Task: estimate the r²SCAN result for Cu2LaMg (space group #225).
Answer: average volume per atom 20.3 Å3/atom

When TiB2 (P6/mmm) is measured, the volume is 8.55 Å³/atom (diffraction).
Q: What does r²SCAN give for AlB2-type titanium diboride (space group #191)?
A: The average volume per atom is 8.5 Å3/atom.

Experiment gives C7H5F2NO (P21) at ambient pressure a volume of 10.34 Å³/atom (123 K, diffraction).
Q: What does rVV10 give for C7H5F2NO (space group P21) (at 2 GPa)?
A: The average volume per atom is 8.9 Å3/atom.

Q: What does rVV10 give for HgIInTe (space group #156)?
A: The orientationally averaged effective hole mass (harmonic average) is 0.268 mₑ, the Voigt–Reuss–Hill shear modulus is 10.29 GPa, the aggregate Young's modulus Y (VRH) is 26.82 GPa, the C11 is 40.88 GPa and the C12 is 13.11 GPa.

Task: estimate the PBEsol result for AuCdPd2Zn (space group #63) (remark: without LO-TO splitting).
Answer: highest-frequency Γ mode without LO–TO splitting 225 cm-1

Task: estimate the MACE-MPA-0 (machine-learned potential) result for BaPbSe6Ta2 (space group #123).
Answer: lowest optical phonon frequency at Γ (imaginary shown as negative) -71.63 cm-1

Q: What does r2SCANh give for CdHgZn2Te4 (space group Pm) (-2.4% biaxial strain in the (001) plane)?
A: The calculated direct band gap is 1.416 eV.

Q: What does HSE06 give for CdMgSe2 (space group #123)?
A: The average volume per atom is 21.9 Å3/atom.

Q: What does r2SCAN+D3(BJ) give for C2H7N3O2 (space group #2) ((010) biaxial strain, ε = -2.4%)?
A: The CBM effective mass is 3.25 mₑ.

Q: What does PBEsol give for C3Sn2Ta5 (space group #166)?
A: The average volume per atom is 14.4 Å3/atom.

Q: What does r2SCAN+rVV10 give for Bi2S3Te3Y2 (space group #6)?
A: The average volume per atom is 30.2 Å3/atom.

Q: What does PBEsol give for CrRh6Ru2 (space group #12)?
A: The electronic DOS in a window of about ±0.2 eV centered on the Fermi energy is 1.101 states/eV per atom.

Task: estimate the BEEF-vdW result for CoPd3Pt3 (space group #160) (ferromagnetically ordered).
Answer: electronic DOS in a window of about ±0.4 eV centered on the Fermi energy 1.378 states/eV per atom, spin polarization around the Fermi energy -18.25 % and largest on-site spin moment 1.979 Bohr magnetons

As measured, unstrained PtTe2 (P-3m1) has a volume of 24.43 Å³/atom (diffraction).
Task: estimate the revTPSS result for 1T-platinum ditelluride ((0001) biaxial strain, ε = +2%).
Answer: average volume per atom 25.0 Å3/atom

Task: estimate the PET-MAD-S 1.6 (machine-learned potential) result for RbAgBr3 (space group I4/m) (+3% uniaxial strain along [100]).
Answer: strain-induced change in total energy 1.036 meV atom⁻¹ and σ_uniaxial (tensile > 0) 0.378 GPa

Q: What does CAM-B3LYP give for orthorhombic calcium zirconium oxide (-0.8% uniaxial strain parallel to [010])?
A: The calculated direct band gap is 8.853 eV and the median optical transition energy E_med is 13.70 eV.